First-principles data

CaGa₄ [C2/m] was studied in PBE, where its mean distance from Ga to its 5 nearest neighbours equals 2.646 Å.

A sheet of O1-CoO2 [P-3m1] (1 layer) was studied in HSE06, where its largest spin moment on one atom equals 1.146 μB.

Within LDA, the point defect Al_{Mg} in MgSnSSe [R3m] (sublattice concentration 1/7) is found to have a lattice constant a of 3.890 Å, a lattice constant c of 19.69 Å, a mean distance from the doped site to its 6 nearest neighbours of 2.557 Å and a change in volume per atom of -0.759 %.

a (001)-oriented TiV₃O₈ surface [Immm] (9.8 Å thick layer) was studied in PBE, where its magnetic moment equals 0.25 μB/atom.

a (010)-oriented monoclinic lithium zirconate surface [C2/c] (13.6 Å thick layer) was studied in HSE06@PBE, where its theoretical band gap equals 4.84 eV. Experiment gives bulk Li2ZrO3 (C2/c) a smallest direct gap of 5.5 eV (powder, UV-vis diffuse reflectance).

a (100)-oriented Pd₂Au₃ surface [C2/m] (12.1 Å thick layer) was studied in PBEsol, where its mean distance to the nearest neighbour equals 2.762 Å, its distance between the film's outermost nuclei equals 11.07 Å and its shortest distance between two atoms equals 2.737 Å.

Within r2SCAN, F substituting for O (site 6 of 6) in La3YO6 [Pm] (16.7% F) (remark: doubtful: the result may have an error that comes from the set-up or the analysis) is found to have a mean distance from the doped site to its 12 nearest neighbours of 2.880 Å.

Ti substituting for Hf (site 2 of 2) in Hf3Zr2N5 [C2/m] (1 in 9) was studied in PBEsol, where its lattice constant a equals 5.509 Å, its lattice constant b equals 3.187 Å, its lattice constant c equals 13.16 Å, its mean distance from the doped site to its 6 nearest neighbours equals 2.212 Å and its change in volume per atom equals -1.040 %.

Within rSCAN, W2Mo2S7Se [P3m1] is found to have a theoretical widest gap near the Fermi level of 0.755 eV and a theoretical gap between filled and empty levels of 0.755 eV.

a (101̄0)-oriented In₃AlGa₂P₃As₃ surface [P31m] (18.5 Å thick layer) was studied in PBE+D3(BJ), where its theoretical band gap equals 0.73 eV.

A freestanding sheet of In₃GaTe₂Se₂ [Cm] (2L) was studied in r2SCAN+D4 (remark: doubtful), where its electron affinity equals 4.39 eV.

a (101̄0)-oriented hcp zinc surface (11.3 Å thick layer) was studied in LDA, where its theoretical band gap equals 0.00 eV. As measured, bulk Zn (P63/mmc) has a band gap of 0 eV (a metal, no gap).